Calculated properties

At the r²SCAN level, TiPdNiGa (space group F-43m) shows a density of states within about 0.2 eV of the Fermi level of 0.790 states/eV per atom, a mean Fermi velocity of 3.021 10⁵ m/s, a shear modulus (Hill average) of 31.41 GPa, a Young's modulus (Hill average) of 88.97 GPa, an elastic constant C11 of 188.3 GPa and an elastic constant C12 of 171.2 GPa.

At the SG4 level, BaAg2Pd (space group Cmcm) (-0.8% biaxial strain in the (100) plane) shows a density of states within about 0.2 eV of the Fermi level of 0.382 states/eV per atom, an energy relative to the unstrained cell of 0.639 meV/atom and a mean in-plane stress, positive in tension of -0.395 GPa.

According to OFR2, HfAgSi2 (space group P4/nmm) has a density of states within about 0.2 eV of the Fermi level of 0.399 states/eV per atom.

At the LDA level, Ni<sub>2</sub>SnSb (space group P-6m2) shows a density of states within about 0.2 eV of the Fermi level of 0.508 states/eV per atom and a mean Fermi velocity of 6.386 10⁵ m/s.

At the PBEsol level, Rh4InAl3 (space group P4/mmm) (-3% biaxial strain in the (001) plane, other dimensions held) shows a density of states within about 0.2 eV of the Fermi level of 0.277 states/eV per atom, an energy relative to the unstrained cell of 36.74 meV/atom and a mean in-plane stress, positive in tension of -15.11 GPa.

According to PBEsol, InTe2 (space group P-3m1) has a density of states within about 0.2 eV of the Fermi level of 0.541 states/eV per atom and a mean Fermi velocity of 8.062 10⁵ m/s.

According to r²SCAN+SOC, A15 V<sub>3</sub>Pd has a density of states within about 0.2 eV of the Fermi level of 1.497 states/eV per atom.

According to LDA (VWN), ordered Sn<sub>0.25</sub>Ge<sub>0.75</sub>S (space group Pmmm) has a density of states within about 0.2 eV of the Fermi level of 0.025 states/eV per atom.

According to HSE06, RbRuS<sub>2</sub> (space group C2/c) (at a pressure of 1.5 GPa) (remark: doubtful: the average over energy may be far from the value at the Fermi level itself, and can even change the other way) has a density of states within about 0.2 eV of the Fermi level of 0.175 states/eV per atom.

According to mBEEF, Sc<sub>4</sub>ZrAg (space group P4/mmm) has a density of states within about 0.2 eV of the Fermi level of 1.327 states/eV per atom.

At the TM level, L21 TiCu<sub>2</sub>Al (+2.4% biaxial strain in (111), no Poisson relaxation) shows a density of states within about 0.2 eV of the Fermi level of 0.442 states/eV per atom and a mean Fermi velocity of 4.826 10⁵ m/s.

At the r²SCAN+rVV10 level, Na4SrCSe (space group P-6m2) shows a density of states within about 0.2 eV of the Fermi level of 0.190 states/eV per atom.

According to MS-PBEl, Zr<sub>2</sub>GeAsTe<sub>2</sub> (space group P-4m2) has a density of states within about 0.2 eV of the Fermi level of 0.315 states/eV per atom.

At the BEEF-vdW level, IrIn<sub>2</sub> (space group Fm-3m) (lattice fixed to that of IrPb<sub>2</sub>) shows a density of states within about 0.2 eV of the Fermi level of 0.578 states/eV per atom, a mean Fermi velocity of 7.079 10⁵ m/s, a shear modulus (Hill average) of 23.39 GPa, a Young's modulus (Hill average) of 58.62 GPa, an elastic constant C11 of 70.15 GPa and an elastic constant C12 of 24.22 GPa.

At the PBEsol level, Cu<sub>3</sub>AsS<sub>4</sub> (space group P-43m) (+2% [001] uniaxial strain) shows a density of states within about 0.2 eV of the Fermi level of 0.320 states/eV per atom, an energy relative to the unstrained cell of 1.008 meV/atom and a uniaxial stress, positive in tension of 1.044 GPa.

In the lab, unstrained Mn2AlB2 (Cmmm) shows an ordered moment of 0.71 μB (for Mn, 1.6 K, neutron powder diffraction). At the optB88-vdW level, Mn<sub>2</sub>AlB<sub>2</sub> MAB phase (+2.4% biaxial strain in (100), no Poisson relaxation) shows a density of states within about 0.2 eV of the Fermi level of 0.515 states/eV per atom, a spin polarisation near the Fermi level of 46.60 % and a largest spin moment on one atom of 0.485 μB.

Experiment gives unstrained NaFeF3 (Pnma) an ordered moment of 4.246 μB (for Fe, 2 K, neutron powder diffraction). At the LDA level, NaFeF<sub>3</sub> (space group Cmcm) (+2% [010] uniaxial strain, lateral dimensions fixed) shows a density of states within about 0.2 eV of the Fermi level of 0.728 states/eV per atom, a spin polarisation near the Fermi level of -100 %, a largest spin moment on one atom of 3.598 μB, an energy relative to the unstrained cell of 1.557 meV/atom and a uniaxial stress, positive in tension of 2.259 GPa.

At the revTPSS level, InAlPSb (space group P3m1) shows a density of states within about 0.2 eV of the Fermi level of 0.064 states/eV per atom.

According to MS1, Sr<sub>2</sub>Pt<sub>3</sub>ZnSb<sub>4</sub> (space group P-4m2) has a density of states within about 0.2 eV of the Fermi level of 0.289 states/eV per atom.

According to WC, IrAgCuAl5 (space group P3m1) has a density of states within about 0.2 eV of the Fermi level of 0.338 states/eV per atom.

According to vdW-DF3-opt1, HfWO<sub>4</sub> (space group I-4m2) has a density of states within about 0.2 eV of the Fermi level of 0.440 states/eV per atom.

At the WC level, InGaNSb (space group P3m1) (on the lattice of InAlNSb) (remark: doubtful: the k-mesh, or the interpolation on it, may be too coarse) shows a density of states within about 0.2 eV of the Fermi level of 0.262 states/eV per atom.

According to r²SCAN+SOC, UCo<sub>4</sub>Sn (space group F-43m) (+1.5% [111] uniaxial strain, lateral dimensions fixed) has a density of states within about 0.2 eV of the Fermi level of 1.110 states/eV per atom.

At the r²SCAN level, Tl4SSe (space group C2/m) (-2.4% biaxial strain in the (010) plane, other dimensions held) shows a density of states within about 0.2 eV of the Fermi level of 0.078 states/eV per atom.